monoclinic MgO4Rb2Sn [P2/m] / HSE06 hybrid DFT / computed band gap: 4.0 eV
BaPtIn2 [Cmcm] / anisotropic Eliashberg theory in PBEsol / superconducting temperature by anisotropic Eliashberg theory: 0.0 K
tetragonal zinc diarsenide [I4122] / r2SCAN+rVV10 / net moment: 0.0 μB/atom
AlTi4N3 [P-6m2] / r2SCAN meta-GGA / volume: 11 Å³/atom; vs measured: AlTi4N3 (P63/mmc): volume = 11.33 Å³/atom (diffraction)